According to r²SCAN+rVV10, hexagonal Pd3Mg2O8 (P6_3mc, No. 186) (+1.12% shear strain between [1-100] and [0001]) (remark: doubtful: the k-points may have missed a band edge, or a crossing of bands) has an average electron effective mass of 1.30 m_0. According to r2SCAN, orthorhombic TaTiC2 (Pmmn, No. 59) (+2.4% uniaxial strain along [100]) has a density of electronic states g(E) within roughly 0.2 eV on either side of the Fermi level of 0.286 states/eV per atom, an E_strain of 9.997 meV/atom and a uniaxial stress (tension positive) of 12.15 GPa. According to PBE, trigonal Nb2C (P-3m1, No. 164) (+2.25% shear strain between [11-20] and [0001]) has a density of electronic states g(E) within roughly 0.2 eV on either side of the Fermi level of 0.451 states/eV per atom, an E_strain of 1.041 meV/atom and a shear stress σ_s of 1.023 GPa. According to PET-MAD-S 1.6 (machine-learned potential), tetragonal TiZrO4 (P-4m2, No. 115) (at 3 GPa) has an atomic volume of 10.4 Å³ per atom. At the MACE-MPA-0 (machine-learned potential) level, trigonal RbCsBr2 (P-3m1, No. 164) shows an E_form of -1.88 eV per atom. At the LDA level, trigonal Sn2VS5Se (P3m1, No. 156) (-2.4% uniaxial strain along [1-100], other dimensions held) shows a net spin moment of 0.11 μ_B/atom. At the PBEsol level, cubic perovskite SrCoO3 (Pm-3m) shows a density of electronic states g(E) within roughly 0.2 eV on either side of the Fermi level of 0.674 states/eV per atom, a degree of spin polarisation around E_F of -73.99 % and a maximum spin magnetic moment on a single atom of 1.902 μB. Experimentally, it has an ordered moment of 2.1 μB (cubic perovskite, polycrystal, for Co, electrochemical synthesis). According to r2SCAN, orthorhombic FeGeSi (Cmmm, No. 65) (remark: doubtful: it includes the strain energy of another functional's geometry) has an E_form of 0.03 eV per atom. According to rev-vdW-DF2, monoclinic Ti2Zr3N5 (C2/m, No. 12) (-4.5% biaxial strain in the (100) plane, other dimensions held) has a density of electronic states g(E) within roughly 0.2 eV on either side of the Fermi level of 0.353 states/eV per atom. According to PBEsol, trigonal Al2AsSb (P3m1, No. 156) has an E_form of -0.23 eV per atom. According to HSE06@PBE, monoclinic Al2GaN3 (Cm, No. 8) (-0.75% biaxial strain in the (010) plane) has a computed lowest direct bandgap of 4.772 eV. Measurements on Al2GaN3 (alloy, P63mc) find a band gap of 4.87 eV (film, optical transmittance and reflectance). According to LDA, monoclinic MoZrTi2Si4 (Pm, No. 6) has an atomic volume of 14.6 Å³ per atom. According to PBE, orthorhombic IrCaO3 (Cmcm, No. 63) (+1% biaxial strain in the (001) plane, other dimensions held) has a density of electronic states g(E) within roughly 0.2 eV on either side of the Fermi level of 0.490 states/eV per atom, a degree of spin polarisation around E_F of -25.40 %, a maximum spin magnetic moment on a single atom of 0.353 μB, an E_strain of 2.455 meV/atom and a mean in-plane normal stress in the tension-positive convention of 3.647 GPa. According to PBE+D3(BJ), hexagonal MoWS4 (P-6m2, No. 187) has an atomic volume of 17.3 Å³ per atom. According to LAK, cubic Sn2Na (Fd-3m, No. 227) (remark: doubtful) has a density of electronic states g(E) within roughly 0.4 eV on either side of the Fermi level of 0.537 states/eV per atom. According to PBE, HfWCN (P4/mmm) (on the lattice of HfNbCN) has a mean nearest-neighbor separation of 2.251 angstrom and a mean distance between the tungsten site and the 6 closest atoms of 2.260 angstrom.